First-principles data

[LDA] In2Li2YCa in P-3m1, No. 164: density of states within about 0.2 eV of the Fermi level = 0.692 states/eV per atom
[r2SCAN] Zr3N in P6322, on the lattice of Ti3N: density of states within about 0.2 eV of the Fermi level = 0.926 states/eV per atom
[rev-vdW-DF2] TaMoS2Te2 in P-6m2, No. 187: density of states within about 0.2 eV of the Fermi level = 0.699 states/eV per atom
[HSEsol] Cu2Ru3Ba in P6/mmm, No. 191: density of states within about 0.2 eV of the Fermi level = 0.645 states/eV per atom, shear modulus (Hill average) = 36.72 GPa, Young's modulus (Hill average) = 102.0 GPa, elastic constant C11 = 212.2 GPa, elastic constant C12 = 185.2 GPa, elastic constant C13 = 86.99 GPa
[PBEsol] PdNiBaP4 in I-4m2, No. 119, -0.5% uniaxial deformation along [100]: density of states within about 0.2 eV of the Fermi level = 0.360 states/eV per atom, energy relative to the unstrained cell = 0.078 meV/atom, uniaxial stress, positive in tension = -0.235 GPa
[PBEsol] Pt3Co in Pm-3m, No. 221, -1% isotropic strain within the (110) plane: density of states within about 0.2 eV of the Fermi level = 1.330 states/eV per atom, mean Fermi velocity = 3.401 10⁵ m/s, spin polarisation near the Fermi level = -40.99 %, largest spin moment on one atom = 1.994 μB, energy relative to the unstrained cell = 4.619 meV/atom, mean in-plane stress, positive in tension = -4.681 GPa [expt.: unstrained Pt3Co (Pm-3m): ordered moment = 1.64 μB (for Co, polarized neutron diffraction)]
[HSE06] Co5Ir in P-62m, No. 189, sheared by +3.6% between the [1-100] and [0001] axes (remark: doubtful: the cell isn't fully relaxed): density of states within about 0.2 eV of the Fermi level = 0.302 states/eV per atom, spin polarisation near the Fermi level = -16.75 %, largest spin moment on one atom = 2.220 μB, energy relative to the unstrained cell = -14.32 meV/atom, shear stress = 0.742 GPa
[r²SCAN+rVV10] TiMo2Se6 in C2/m, No. 12: density of states within about 0.2 eV of the Fermi level = 0.240 states/eV per atom
[HSE06] PdCo in P4/nmm, No. 129: density of states within about 0.2 eV of the Fermi level = 0.393 states/eV per atom, spin polarisation near the Fermi level = -47.40 %, largest spin moment on one atom = 2.131 μB [expt.: Co0.5Pd0.5 (alloy, Fm-3m): ordered moment = 1.97 μB (for Co, magnetic diffuse neutron scattering)]
[PBEsol+SOC] HfNbC2 in P4/mmm: density of states within about 0.2 eV of the Fermi level = 0.308 states/eV per atom, mean Fermi velocity = 6.877 10⁵ m/s
[r²SCAN+rVV10] WIn2OF5 in I4mm, at 12 GPa: density of states within about 0.2 eV of the Fermi level = 0.566 states/eV per atom
[OFR2] ZnSr2Ba2 in I4/mmm, No. 139, +2.25% uniaxial deformation along [100]: density of states within about 0.2 eV of the Fermi level = 1.245 states/eV per atom